## PtNiSi2 (Pmc21), (010) surface, 11.6 Å film
r2SCAN+SOC results
remark: doubtful: it includes the strain energy of another functional's geometry
surface energy: 2.23 J/m²

## AlInYN3 (Cm, no. 8)
GGA-PBE results
density: 5.153 g/cm³
mean distance to the nearest neighbour: 2.030 Å
lattice constant a: 6.048 Å
lattice constant b: 10.51 Å
lattice constant c: 5.531 Å
β of the conventional cell: 90.16 °

## GaSb, neutral antimony self-interstitial, 32-atom cell, Sb-rich growth conditions
r2SCAN+D3(BJ) results
remark: doubtful: it includes the strain energy of another functional's geometry
formation energy: 3.28 eV

## TaC (F-43m), (110) surface, 3.4 Å film
r2SCAN+SOC results
work function: 4.45 eV
measured: TaC (Fm-3m): work function = 3.8 eV

## awaruite (FeNi3), (111) surface plane, film 6.1 angstroms in thickness
vdW-DF-C09 results
magnetic moment: 1.26 μB per atom

## alpha-VSr2O4 (I4/mmm, no. 139), bismuth substitutional on vanadium, sublattice concentration 1/5
r²SCAN results
lattice constant a: 3.914 Å
lattice constant c: 12.74 Å
mean distance from the doped site to its 6 nearest neighbours: 2.225 Å
change in volume per atom: 6.691 %

## HfSiO4 (Cmmm), (010) surface, 12.9 Å film
BLYP results
ionization energy: 6.95 eV

## Sn4S5Se3 (Pm, no. 6), neutral selenium vacancy (site 2 of 3), 24-atom simulation cell
HSE06@PBE results
calculated widest gap near the Fermi level: 0.666 eV
calculated gap between filled and empty levels: 0.666 eV
measured: undoped SnS1.25Se0.75 (alloy, P-3m1): optical gap = 1.71 eV (300 K, piezoreflectance)

## NiHg2CdPb2 (R-3m)
GGA-PBEsol results
lattice constant a: 4.630 Å
lattice constant c: 23.32 Å
density: 11.35 g/cm³
mean distance to the nearest neighbour: 2.694 Å
shortest distance between two atoms: 2.573 Å

## Pb3SSeTe (I4mm, no. 107)
GGA-PBEsol results
volume: 29.4 Å³ per atom

## Be2IBr3 (Cm, no. 8)
r2SCAN+D3(BJ) results
static dielectric constant: 4.1

## D019 MoCo3 (P63/mmc), (10-10) surface, 8.8 Å film
EAM (force field) results
surface energy: 1.86 J/m²

## SnSi3Ge4 (C2), Sb substituting for Si (site 3 of 3), 1 in 12
PET-OMAD-S (machine-learned potential) results
substitution energy: 0.62 eV

## SnGeSi2O8 (P1, no. 1)
PW91 results
remark: doubtful: it includes the strain energy of another functional's geometry
formation energy: -2.10 eV per atom

## AlNiMn (P6_3/mmc, no. 194), (11-20) surface plane, film 6.2 angstroms in thickness
LDA results
magnetic moment: 1.15 μB per atom

## Ga2Al3InAs6 (P3m1, no. 156)
HSE results
calculated band gap: 1.21 eV